First-principles data

[rSCAN] InAlSb2 in P3m1, (11-20) surface, 8.9 Å film: conduction band minimum below the vacuum level = 3.90 eV
[DFT (LDA)] Hg₃S₂Te(11-20) surface in P3m1, trigonal, 4.3 Å film: conduction band minimum below the vacuum level = 4.29 eV
[r2SCAN+D3(BJ)] ZrSn2S6 in C2/m, sheet, 1 layer: conduction band minimum below the vacuum level = 5.61 eV
[PBE+D3(BJ)] ordered InTe₀.₅Se₀.₅ in R3m, rhombohedral, isolated sheet, 1 layer (remark: doubtful): conduction band minimum below the vacuum level = 4.14 eV
[PBE0@PBE] B2CS, sheet (remark: doubtful): conduction band minimum below the vacuum level = 2.68 eV
[DFT (r2SCAN)] ordered Ga₀.₅Al₀.₅As(100) surface in Pmn2₁, orthorhombic, 10.1 Å film: conduction band minimum below the vacuum level = 4.27 eV
[DFT-PBEsol] MgZn2SeTe2 in Imm2, (010) surface, 4.3 Å film: conduction band minimum below the vacuum level = 3.62 eV
[DFT (r2SCAN)] In₃P₂As(11-20) surface in P3m1, trigonal, 8.3 Å film: conduction band minimum below the vacuum level = 3.89 eV
[DFT (LDA)] ordered GeS₀.₂₅Se₀.₂₅Te₀.₅ in Pm, monoclinic, isolated sheet, 2 layers (remark: doubtful): conduction band minimum below the vacuum level = 4.30 eV
[DFT-PBEsol] ordered Cd₀.₅Zn₀.₅Se(11-20) surface in P3m1, trigonal, 6.2 Å film: conduction band minimum below the vacuum level = 3.92 eV
[PBE+D3(BJ)] In2Te5 in I4/m, (100) surface, 12.0 Å film: conduction band minimum below the vacuum level = 4.15 eV
[DFT (LDA)] cadmium monoantimonide (CdSb) in Pbca, orthorhombic, (100) slab, 12.8 Å film: conduction band minimum below the vacuum level = 4.24 eV
[DFT (LDA)] orthorhombic GeS in Pnma, sheet, 4 layers: conduction band minimum below the vacuum level = 3.87 eV [lab value: GeS (Pnma): electron affinity = 4.11 eV (photoemission ionisation energy minus band gap)]
[DFT-PBEsol] HfO2, (100) film, about 8 Å thick: conduction band minimum below the vacuum level = 3.16 eV
[hybrid DFT (HSE06)] InSbSe₃, point defect Va_Se× (next to 3 Sb) in a sheet, 35-atom cell (remark: doubtful): conduction band minimum below the vacuum level = 5.00 eV
[DFT-PBEsol] AlBP2, sheet: conduction band minimum below the vacuum level = 3.68 eV